When a (11-20) slab of MgCdZn2S4 (P3m1) (5.9 Å film) is calculated with HSE06@PBE, the computed band-gap energy is 3.62 eV.
Experimentally, bulk MgBr2 (P-3m1) has a band gap of 8.2 eV. When a 2D slab of CdI2-type magnesium dibromide (2 layers) is calculated with PBE+D3, the computed band-gap energy is 4.88 eV.
We ran DFT-PBEsol on TaNbSb2 (Imm2) and found that its computed band-gap energy is 0.00 eV.
When a (0001)-oriented film of gallium sesquioxide (Ga2O3) (about 9 Å thick, with In for the outermost Ga) is calculated with HSE06@PBE, the computed band-gap energy is 3.26 eV.
When IrAsI (P3m1) is calculated with PBE+D3(BJ), the computed band-gap energy is 0.00 eV.
When SnO2 (P42/mnm) is measured, the band gap is 3.5 eV (rutile). When cassiterite (tin(IV) oxide) is calculated with HSE06@PBE, the computed band-gap energy is 2.47 eV.
In experiments on bulk TlI (Cmcm), the band gap is 2.8 eV. We ran HSE06@PBE on a 2D slab of thallium monoiodide (TlI) (Cmcm) (2 layers) and found that its computed band-gap energy is 2.90 eV.
We ran AM05 on PbGeO4 (Pmn21) and found that its computed band-gap energy is 0.31 eV.
We ran r2SCAN+rVV10 on Ag3CuAu2In2 (Pmm2) and found that its computed band-gap energy is 0.00 eV.
When a (110) slab of HfSnS4 (Imma) (10.3 Å film) is calculated with PBE0@PBE, the computed band-gap energy is 2.71 eV.
We ran GW (G₀W₀@PBEsol) on NaLiBa2Pd2H6 (P-3m1) and found that its computed band-gap energy is 2.11 eV.
When a (001) slab of Ruddlesden-Popper dibarium stannate (I4/mmm) (6.6 Å film) is calculated with HSE06@PBE, the computed band-gap energy is 3.83 eV.
As measured, bulk Ta2O5 (Amm2) has a band gap of 4.0 eV (powder, diffuse reflectance). We ran PBE0@PBE on a (010) slab of ditantalum pentoxide (Ta2O5) (Cmmm) (6.6 Å film) and found that its computed band-gap energy is 4.41 eV.
Experiment gives Al0.25Ga0.75N (alloy, amorphous) an optical gap of 4.1 eV (film, from transmission cutoff near 300 nm, UV-visible transmission). When Ga3AlN4 (Pm) is calculated with DFT-PBE, the computed band-gap energy is 2.21 eV.
Measurements on bulk PtCoO2 (delafossite 3R, R-3m) find a band gap of 0 eV (metallic, no gap). We ran DFT (LDA) on the (11-20) surface of PtCoO2 (R-3m) (8.4 Å film) and found that its computed band-gap energy is 0.00 eV.
We ran B3PW91 on In4SbP3 (P-43m) and found that its computed band-gap energy is 0.85 eV.
We ran PBE+D3(BJ) on a 2D slab of In4Te2SeS (Cm) (1 layer) and found that its computed band-gap energy is 1.01 eV.
We ran DFT-r2SCAN on Hf2ZrCN2 (P-3m1) and found that its computed band-gap energy is 0.00 eV.
In the lab, bulk TiGe2 (Fddd) shows a band gap of 0 eV (metallic, no gap). We ran revPBE on a (100) slab of TiSi2-type titanium digermanide (7.4 Å film) and found that its computed band-gap energy is 0.00 eV.
Measurements on bulk PbTe (rock salt, Fm-3m) find a band gap of 0.31 eV (300 K). We ran DFT-r2SCAN on a (001) slab of B1 lead monotelluride (9.7 Å film) and found that its computed band-gap energy is 1.01 eV.
We ran DFT (LDA) on a (11-20) slab of titanium(III) phosphide (TiP) (P63/mmc) (6.9 Å film) and found that its computed band-gap energy is 0.00 eV.
When ScInN2 (P3m1) is calculated with B3LYP+D3(BJ)-ATM, the computed band-gap energy is 2.85 eV.
When a 2D slab of HfPtSe3Te (Pm) (1 layer) is calculated with r2SCAN+D3(BJ), the computed band-gap energy is 0.00 eV.
When AgCu2Sn (Ama2) is calculated with PBEsol+D3(BJ), the computed band-gap energy is 0.00 eV.
We ran DFT-PBEsol on a (100) slab of Fe2Ni (C2/m) (6.1 Å film) and found that its computed band-gap energy is 0.00 eV.
We ran DFT-HSE06 on Al2AsP (P21/m) and found that its computed band-gap energy is 0.96 eV.
When Cr2TaNbO8 (Imm2) is calculated with DFT-r2SCAN, the computed band-gap energy is 1.58 eV.
We ran DFT (LDA) on a (111) slab of L12 MnPt3 (Pm-3m) (20.1 Å film) and found that its computed band-gap energy is 0.00 eV.
We ran GLLB-SC on CdZn2S3 (I-4m2) and found that its computed band-gap energy is 2.84 eV.
When a (110) slab of ScYN2 (P4/mmm) (14.1 Å film) is calculated with vdW-DF-C09, the computed band-gap energy is 0.00 eV.
Measurements on bulk InGaS3 (P61) find a band gap of 2.73 eV (imaging spectroscopic ellipsometry). We ran HSE06@PBE on a (10-10) slab of InGaS3 (R32) (7.4 Å film) and found that its computed band-gap energy is 2.23 eV.
We ran DFT-PBEsol on a (001)-oriented film of Rh2Al9 (about 9 Å thick) and found that its computed band-gap energy is 0.00 eV.